Simulation summary

At the r2SCAN level, orthorhombic lanthanum yttrium oxide shows a crystal density of 6.00 g/cm3, a decomposition energy ΔEd (compound minus competing phases) of 16 meV per atom and an atomization energy per atom of 7.08 eV atom⁻¹.
At the r2SCAN+rVV10, without spin-orbit coupling, averaged at 300 K, over all directions level, HoVO4 (I41/amd) shows an avg. mh* of 4.08 m_e.
At the PBEsol level, Ti3Si (Cmcm) shows an enthalpy of formation of -0.5 eV atom⁻¹.
At the r2SCAN+rVV10 level, Fe2P-type Pt2Ge (P-62m) shows a modulus of elasticity in shear of 38 GPa and a modulus of elasticity in tension of 108 GPa.
At the HSE06+D3 level, Hg₃SeS₂ (Cc) shows an enthalpy of formation of -0.3 eV atom⁻¹.
At the r2SCAN+U level, KCr(PO4)F (Pna21) shows an enthalpy of formation of -2.7 eV atom⁻¹.
According to r2SCAN, Hf₃Co₂Zn₃ (P6̄2m) has a crystal density of 10.92 g/cm3, a decomposition energy ΔEd (compound minus competing phases) of 55 meV per atom, an atomization energy per atom of 4.39 eV atom⁻¹ and an electronic density of states at the Fermi level N(EF) of 0.62 per eV per atom.
At the r2SCAN+rVV10 level, Cu₄Sn₇S₁₆ (R3̄m) shows a modulus of elasticity in shear of 24 GPa and a modulus of elasticity in tension of 62 GPa.
According to HSE06 with spin-orbit coupling, Cu₂CdGeSe₂S₂ (Pmn2₁) has a calculated energy gap of 1.4 eV.
At the band alignment in G0W0 (on r2SCAN's bands) level, 1T-zirconium diselenide(0001) surface shows a G0W0 ionization potential of the most stable surface of 6.56 eV and an E_vac − E_CBM (G_0W_0) of 5.34 eV. Measurements on ZrSe2 (P-3m1) find an ionisation energy of 6.12 eV (single crystal, (001) face, photoemission) and an electron affinity of 5.02 eV ((001) face, photoemission threshold minus known band gap).
At the r2SCAN+U level, perovskite YVO₃(121) surface (Pnma) (remark: with the H2O split) shows a cation-site adsorption energy of CO relative to that of H₂O of 0.99 eV.
According to r2SCAN, Sr2ThO4 (Pbam) has an enthalpy of formation of -3.5 eV atom⁻¹.